Computed values

Task: estimate the PBEsol result for D019 Fe3Ga in P63/mmc (-2% uniaxial strain along [0001]).
Answer: electronic DOS in a window of about ±0.2 eV centered on the Fermi energy 0.765 states/eV per atom, spin polarisation near the Fermi level 19.25 %, largest atomic spin magnetic moment 2.078 μB, E$_{MAE}$ (easy axis > 0) -0.169 meV atom⁻¹, MCA energy density (+ easy axis, − easy plane) -2.365 MJ/m³ and orbital magnetic moment of the most magnetic element 0.049 μB
In the lab, unstrained Fe3Ga (Fm-3m) shows an ordered moment of 2.18 μB (for Fe, 298 K, site D).

Task: estimate the optB88-vdW result for PbZnTe$_2$ in R3m, rhombohedral (biaxially strained by -2% in the (0001) plane).
Answer: directional harmonic mean hole mass ⟨1/m$_h$*⟩⁻¹ 0.407 m₀

Q: What does MS2 give for Ca2VO4 in I-42d (spins ferromagnetic)?
A: The magnetic moment per atom is 0.14 Bohr magnetons per atom.

Q: What does r²SCAN give for Hg$_2$BeSTe$_2$ in I$\bar{4}$m2, tetragonal?
A: The cell volume per atom is 27.9 Å³ per atom.

Task: estimate the MS2 result for BaIr2B2 in I4/mmm.
Answer: electronic DOS in a window of about ±0.2 eV centered on the Fermi energy 0.243 states/eV per atom

Q: What does RPA@r2SCAN give for B1 NbC?
A: The formation energy per atom is -0.65 eV/atom.
In the lab, NbC (Fm-3m) shows a formation enthalpy of -140.4 kJ/mol (298 K).

Q: What does B3LYP give for tilasite (CaMgAsO$_4$F)?
A: The theoretical E$_{gap}$ is 6.51 eV.

Task: estimate the r2SCAN+rVV10 result for MnGeO$_2$ in Cmc2$_1$, orthorhombic (biaxially strained by +1% in the (010) plane).
Answer: directional harmonic mean hole mass ⟨1/m$_h$*⟩⁻¹ 1.727 m₀, largest atomic spin magnetic moment 4.383 μB, elastic strain energy 1.025 meV atom⁻¹ and average in-plane stress (tensile positive) 1.360 GPa

Q: What does PET-OMat-S (machine-learned potential) give for Hf$_2$FeCu$_3$Al$_2$ in P3m1, trigonal?
A: The shear modulus (VRH average) is 59.97 GPa, the VRH Young's modulus is 156.3 GPa, the elastic stiffness c11 is 215.4 GPa, the elastic stiffness c12 is 98.27 GPa, the elastic stiffness c13 is 85.43 GPa and the elastic stiffness c33 is 223.0 GPa.

Task: estimate the PBEsol result for Y$_3$Fe$_2$B$_2$N$_3$ in I4/mmm, tetragonal (spin polarisation off).
Answer: cell volume per atom 11.7 Å³ per atom

Q: What does r²SCAN give for NaRhS$_2$ in R$\bar{3}$m, rhombohedral?
A: The theoretical E$_{gap}$ is 1.17 eV.

Task: estimate the PBEsol result for NaUO4 in R-3m.
Answer: cell volume per atom 13.3 Å³ per atom
In the lab, NaUO4 (R-3m) shows a volume of 13.28 Å³/atom (diffraction).